DFT results

ordered In$_{0.25}$Ga$_{0.625}$Al$_{0.125}$N (P3m1, No. 156); GGA-PBEsol; lowest optical phonon at the zone centre (negative if imaginary): 47.40 cm⁻¹; mean lattice thermal conductivity at 300 K: 56.37 W/(m K); lattice thermal conductivity across the c axis at 300 K: 72.17 W/(m K); lattice thermal conductivity along the c axis at 300 K: 24.78 W/(m K); mean lattice thermal conductivity at 300 K with a single isotope of each element: 60.40 W/(m K)
B2 TiRu (Pm-3m), +6.75% shear strain between [001] and [110]; PET-OMAD-S (machine-learned potential); energy relative to the unstrained cell: 17.11 meV/atom; shear stress: 5.819 GPa
VBaF$_{6}$ (R-3m, No. 166); r2SCAN+rVV10; volume: 13.8 Å³/atom
yttrium sulfide (P-3m1, No. 164); optPBE-vdW; calculated band gap: 2.14 eV; vs experiment: Y2S3 (monoclinic, P21/m): band gap 2.58 eV
ordered InAs$_{0.5}$Sb$_{0.5}$ (I-42d, No. 122); optB88-vdW; energy of formation: -0.17 eV/atom
Rb2TiBr2Cl4 (I4/mmm); MS1; energy of mixing from Rb2TiBr6 and Rb2TiCl6 in the Fm-3m structure: 1.982 meV/atom
SnHfGe$_{2}$O$_{8}$ (Cmm2, No. 35); r²SCAN; mean electron mass: 0.30 m_e
indium niobate (I4$_{1}$md, No. 109); GGA-PBEsol; energy of formation: -2.23 eV/atom
In$_{9}$ZrHf$_{2}$ (Fmmm, No. 69); PET-OMat-S (machine-learned potential); volume: 22.8 Å³/atom
Pd$_{4}$HfLu$_{3}$ (Cm, No. 8), +1.6% uniaxial deformation along [001]; r²SCAN (remark: without LO-TO splitting); top optical phonon: 161 cm-1
Mg$_{2}$Pb$_{3}$S$_{5}$ (R-3m, No. 166); GGA-PBEsol; energy of formation: -0.88 eV/atom
NaZnAsO4 (I-4); PET-OMat-S+D3(BJ) (machine-learned potential) (remark: without LO-TO splitting); top optical phonon: 791 cm-1
Zr$_{3}$S$_{2}$Se$_{4}$ (R3, No. 146), +1% uniaxial deformation along [0001]; r2SCAN+D3(BJ); mean transverse strain: -0.051 %
GeSi$_{2}$ (P-3m1, No. 164), -1.5% isotropic strain within the (0001) plane; HSE12; calculated band gap: 1.20 eV
Bi$_{2}$Al$_{5}$AsSe$_{3}$ (Pmm2, No. 25); HSE; calculated band gap: 1.08 eV
HgCd$_{5}$Se$_{4}$Te$_{2}$ (P3m1, No. 156), +1.5% uniaxial deformation along [11-20]; MACE-MPA-0+D3(BJ) (machine-learned potential); lowest optical phonon at the zone centre (negative if imaginary): 16.22 cm⁻¹
Cu4AlGaS6 (Cm), +1.2% biaxial strain in the (001) plane; r2SCAN+D4; density of states within about 0.4 eV of the Fermi level: 0.511 states/eV per atom; energy relative to the unstrained cell: 2.500 meV/atom; mean in-plane stress, positive in tension: 1.888 GPa
PtNiB2 (Pmn21), on the lattice of CoNiB2; optB86b-vdW; density of states within about 0.2 eV of the Fermi level: 0.346 states/eV per atom
cadmium sulfide (R3m, No. 160); GGA-PBEsol; volume: 24.7 Å³/atom; vs experiment: CdS (F-43m): volume 24.81 Å³/atom (diffraction)
Al$_{2}$B$_{4}$N$_{5}$Sb (R3, No. 146); GGA-PBEsol; hole mass (harmonic mean over directions): 1.231 m_e; shear modulus (Hill average): 93.91 GPa; Young's modulus (Hill average): 238.6 GPa; elastic constant C11: 420.1 GPa; elastic constant C12: 128.9 GPa
BN (F-43m), +1% biaxial strain in the (111) plane; GFN1-xTB (tight binding); volume: 6.0 Å³/atom; vs experiment: unstrained BN (F-43m): volume 5.91 Å³/atom (diffraction)
La$_{2}$Ge$_{2}$Se (R-3m, No. 166), [0001], [11-20] shear strain component = +0.75%; HSE12; density of states within about 0.2 eV of the Fermi level: 0.242 states/eV per atom; energy relative to the unstrained cell: 0.216 meV/atom; shear stress: 0.355 GPa
chlorine (P2$_{1}$/c, No. 14); LDA; volume: 22.5 Å³/atom; vs experiment: Cl (Cmce): volume 28.35 Å³/atom (100 K, diffraction)
ordered Cd$_{0.5}$Hg$_{0.5}$S$_{0.5}$Te$_{0.5}$ (Pmm2, No. 25), +1.6% (001) biaxial strain, out-of-plane dimension fixed; Stillinger-Weber (force field); lowest optical phonon at the zone centre (negative if imaginary): 43.60 cm⁻¹
TaTiSi2 (Amm2); r²SCAN; energy of formation: -0.64 eV/atom
Ta$_{2}$Mg$_{2}$O$_{7}$ (C2/m, No. 12); MACE-MPA-0 (machine-learned potential); volume: 14.1 Å³/atom
TaInS2 (P-6m2), +2.4% uniaxial strain along [0001]; HSEsol; density of states within about 0.2 eV of the Fermi level: 0.314 states/eV per atom; mean Fermi velocity: 5.415 10⁵ m/s
ordered AlP$_{0.75}$Sb$_{0.25}$ (R3m, No. 160), +2.4% uniaxial deformation along [0001]; r²SCAN; lattice constant a: 3.968 Å; lattice constant c: 40.21 Å; density: 2.931 g/cm³; mean distance to the nearest neighbour: 2.426 Å; shortest distance from Sb to its first shell of neighbours: 2.568 Å; longest distance from Sb to its first shell of neighbours: 2.695 Å
Cs2Pb2I2Cl3Br (Amm2), +1.8% shear strain between [100] and [001]; PET-OMat-S (machine-learned potential); energy relative to the unstrained cell: 0.185 meV/atom; shear stress: 0.081 GPa
L12 ZnPt3 (Pm-3m); r²SCAN (remark: without LO-TO splitting); top optical phonon: 194 cm-1
ordered Sn$_{0.4}$Si$_{0.1}$Ge$_{0.5}$ (Imm2, No. 44); HSE; energy of formation: 0.08 eV/atom
Ti$_{2}$HfC$_{3}$ (P-3m1, No. 164); optPBE-vdW; energy of formation: -0.72 eV/atom